At the r2SCAN50 level, trigonal AlGa₃P₂As₂ in P3m1, No. 156 shows a calculated bandgap of 4.09 eV.
According to PBEsol, tetragonal AlRu₃Ti₄ in P4/mmm, No. 123 has an elastic modulus C33 of 236.7 GPa, an elastic modulus C44 of 90.95 GPa, a ν_VRH of 0.300, a speed of sound (longitudinal, polycrystalline) of 6.431 km/s, a transverse acoustic velocity v_T in polycrystalline form of 3.435 km/s and a Debye temperature from elastic constants of 468.6 K.
According to PBEsol, BaFeCoP2 in I-4m2 has an electronic density of states near the Fermi level (within about 0.2 eV) of 0.445 states/eV per atom, an arithmetic mean of the Voigt and Reuss shear moduli of 68.04 GPa, a Hill-averaged Young's modulus of 167.0 GPa, an elastic modulus C11 of 217.3 GPa, an elastic modulus C12 of 63.77 GPa and an elastic modulus C13 of 60.33 GPa.
According to HSE06, tetragonal WCr₃Sb₈ in P422, No. 89 (-2.4% biaxial strain parallel to (110)) has a net spin moment of 0.88 μB per atom.
At the PET-OMat-S (machine-learned potential) level, tetragonal InZn₂Hf₃ in P4/mmm, No. 123 (-0.5% axial strain in the [001] direction) (remark: without LO-TO splitting) shows a highest-frequency Γ mode without LO–TO splitting of 178 cm-1.
At the r2SCAN level, rhombohedral CuGePS in R3m, No. 160 (+2.25% [11̄00]/[112̄0] shear strain) (remark: without LO-TO splitting) shows a highest-frequency Γ mode without LO–TO splitting of 407 cm-1.
According to r2SCAN, monoclinic PtNiCo₄Fe₆ in C2/m, No. 12 (remark: doubtful: it relaxed to a cell whose proportions differ from the given one's by over 8%; without LO-TO splitting) has a highest-frequency Γ mode without LO–TO splitting of 309 cm-1.
According to r2SCAN, trigonal CaBa₂Te₃ in P3̄m1, No. 164 has a V/N of 40.0 Å^3/atom.
According to GFN1-xTB (tight binding), Ge3Si in P-4m2 (remark: doubtful: the gap is so narrow that the bands may be inverted) has an average electron effective mass of 0.33 m_0.
According to r2SCAN, tetragonal YInSc₂N₄ in P4mm, No. 99 has a V/N of 12.7 Å^3/atom.
According to HSE06, rhombohedral Hg₂Cd₃Se₅ in R3m, No. 160 (-0.5% biaxial strain parallel to (101̄0)) has a calculated bandgap of 0.67 eV.
At the r2SCAN level, tetragonal CdNaSb in P4/nmm, No. 129 shows a V/N of 27.5 Å^3/atom.
According to rVV10, HfZrSe2Te2 in C2/m has a V/N of 29.1 Å^3/atom.
According to r2SCAN, hexagonal CuLaO₂ in P6₃/mmc, No. 194 (remark: without LO-TO splitting) has a highest-frequency Γ mode without LO–TO splitting of 714 cm-1. Measurements on CuLaO2 (3-layer polytype, R-3m) find a highest zone-centre phonon of 652 cm⁻¹ (powder, Raman).
At the SOGGA11 level, rhombohedral MgCaPH in R3̄m, No. 166 shows a V/N of 19.4 Å^3/atom.
At the PBEsol level, monoclinic GaCu₃Ca₂ in Cm, No. 8 shows a V/N of 18.4 Å^3/atom.